Simulation summary

formula & space group & functional & remark & cell volume per atom [Å³/atom] & expt. \\
\hline
CsAg2Cl3 & Cmcm & r2SCAN & - & 31 & - \\
cubic ScAgCuIn & F$\bar{4}$3m & PBEsol & - & 17 & - \\
tetragonal Y$_6$Au$_4$AlGa & I4/mmm & PET-MAD-S 1.6 (machine-learned potential) & - & 23 & - \\
orthorhombic Zn$_2$BiSbN$_4$ & Pmn2$_1$ & MACE-MPA-0+D3(BJ) (machine-learned potential) & - & 15 & - \\
hexagonal ScPd$_6$PbGe & P$\bar{6}$ & r2SCAN+rVV10 & - & 16 & - \\
monoclinic CaWO$_4$ (calcium tungsten oxide) & P2/c & LDA & - & 12 & CaWO4 (I41/a): volume 13.03 Å³/atom (diffraction) \\
Pt2Au2Cu3 & P-1 & PBEsol & doubtful: it relaxed to a cell whose proportions differ from the given one's by over 8% & 14 & - \\
tetragonal TiRh$_2$Ge & I4/mmm & PBEsol & - & 14 & - \\
Y4TeSSe4 & Cm & r2SCAN & - & 29 & - \\
tetragonal WPt$_3$Cu$_2$ & P4/mmm & EAM (force field) & doubtful: it relaxed to a cell whose proportions differ from the given one's by over 8% & 14 & - \\
monoclinic Hf$_4$TeSe$_3$ & C2 & mBEEF & - & 20 & - \\
LaSnO2Br & Fmm2 & MACE-MPA-0 (machine-learned potential) & - & 20 & - \\